Computed values

| Crystal | Symmetry | System | Theory | Remark | Result | experimental value |
|---|---|---|---|---|---|---|
| Ga3P2As | P3m1 | - | DFT (PBEsol) | without LO-TO splitting | maximum zone-center phonon frequency (no LO-TO splitting) 365 cm⁻¹ | - |
| 6H-SiC | - | under uniaxial strain of +1.6% in the [0001] direction, other dimensions fixed | GFN1-xTB (tight binding) | - | strain energy 3.955 meV atom⁻¹; tension-positive uniaxial stress 6.929 GPa | - |
| Ti2Pt2GeSi | P-4m2 | +6.75% shear strain between [001] and [110] | GW (G0W0@PBEsol) | - | calculated E_g (direct) 0.979 eV | - |
| half-Heusler HfPtGe | F-43m | +2.4% uniaxial strain parallel to [001] | GW (G0W0@PBEsol) | - | calculated E_g (direct) 1.517 eV | - |
| GaAlSb2 | R-3m | - | DFT (PBEsol) | - | lowest zone-centre optic mode frequency (negative when imaginary) 79.74 cm⁻¹ | - |
| zincblende AgBr | - | - | DFT (PBEsol) | - | calculated E_g (direct) 0.886 eV | AgBr (phase not stated): smallest direct gap = 4.44 eV (4.2 K, exciton peak plus binding energy, optical absorption) |
| Heusler HfAu2In | - | - | PET-OMAD-S (machine-learned potential) | without LO-TO splitting | maximum zone-center phonon frequency (no LO-TO splitting) 131 cm⁻¹ | - |
| Cs2AgSbCl6 double perovskite | - | - | MACE-MPA-0 (machine-learned potential) | - | V/N 32.4 Å³/atom | volume = 30.32 Å³/atom (213 K, diffraction) |
| NaInO2 | R-3m | +1% uniaxial strain parallel to [0001] | DFT (LDA) | - | V/N 12.0 Å³/atom | - |
| B2 GaRu | Pm-3m | - | PET-OMat-S (machine-learned potential) | - | V/N 13.9 Å³/atom | volume = 13.64 Å³/atom (diffraction) |
| AlB2-type YB2 | - | under uniaxial strain of +2% in the [11-20] direction, other dimensions fixed | DFT (r2SCAN) | - | DOS within ~0.2 eV of E_F 0.283 states/eV per atom; Fermi-surface average of v_F 6.499 10⁵ m/s; free-carrier plasma energy averaged over all directions 5.104 eV; directionally averaged resistivity–mean free path product 12.65 10⁻¹⁶ Ω m²; strain energy 5.406 meV atom⁻¹; tension-positive uniaxial stress 6.916 GPa | - |
| perovskite KMgH3 | - | -0.75% uniaxial strain parallel to [111] | DFT (PBEsol) | - | electron band mass 0.35 m0 | - |
| B2AlP2Sb | I-4m2 | - | DFT (PBEsol) | - | C44 90.75 GPa; polycrystalline Poisson's ratio ν (Hill average) 0.219; empirical-model Hv 11.54 GPa; v_L (polycrystal) 7.378 km/s; transverse sound velocity v_t of the polycrystalline aggregate 4.427 km/s; Debye temperature from elastic wave velocities 572.9 K | - |
| Mo3Ag | Pm-3n | - | DFT (PBEsol) | - | enthalpy of formation 0.37 eV/atom | - |
| KLi3F4 | Pm-3m | - | DFT (r2SCAN) | - | V/N 12.3 Å³/atom | - |
| Pb2SnS3 | I4/mmm | - | DFT (PBE) | doubtful: it includes the strain energy of another functional's geometry | enthalpy of formation -0.50 eV/atom | - |
| ScAlGaN3 | P3m1 | - | DFT (PBE) | - | electron band mass 0.47 m0 | - |
| TiAgAl2 | P-6m2 | - | DFT (PBEsol) | - | enthalpy of formation -0.24 eV/atom | - |
| Ca2SeO | P4/mmm | - | DFT (PBEsol) | - | G_VRH 46.03 GPa; polycrystalline Young's modulus (Hill) 112.2 GPa; maximum zone-centre vibrational frequency of the computational cell 327.9 cm⁻¹; polycrystalline Poisson's ratio ν (Hill average) 0.218; v_L (polycrystal) 5.964 km/s; transverse sound velocity v_t of the polycrystalline aggregate 3.580 km/s | - |
| B19 MoPt | - | - | PET-OMAD-S (machine-learned potential) | - | compression modulus 288 GPa | - |
| TiWC | R3m | - | DFT (PBE) | - | V/N 12.8 Å³/atom | - |
| CuInSe2 | R-3m | - | DFT (PBEsol) | - | calculated density 5.350 g/cm3; mean distance to the closest neighbouring atom 2.361 Å; lattice constant a 4.049 Å; cell length c 22.05 Å; Se-site bond distance averaged over the first neighbor shell 2.232 Å | CuInSe2 (chalcopyrite, I-42d): density = 5.77 g/cm³ |
| GaN | - | -2% uniaxial strain parallel to [0001] | DFT (PBEsol) | - | strain energy 5.000 meV atom⁻¹; tension-positive uniaxial stress -6.992 GPa | - |
| AlB2N3 | I-4m2 | +0.5% (100) biaxial strain | DFT (PBEsol) | - | V/N 7.3 Å³/atom | - |